When O2Sb (Pna21) is measured, the band gap is 3.26 eV (powder, UV-vis absorption at room temperature).
Q: What does DFT-PBE give for clinocervantite (O₂Sb)?
A: The calculated Eg^dir is 2.16 eV.

Q: What does DFT-HSE06 give for vacancy-ordered double perovskite Cs2HfBr6 [Fm-3m]?
A: The calculated Eg^dir is 4.40 eV.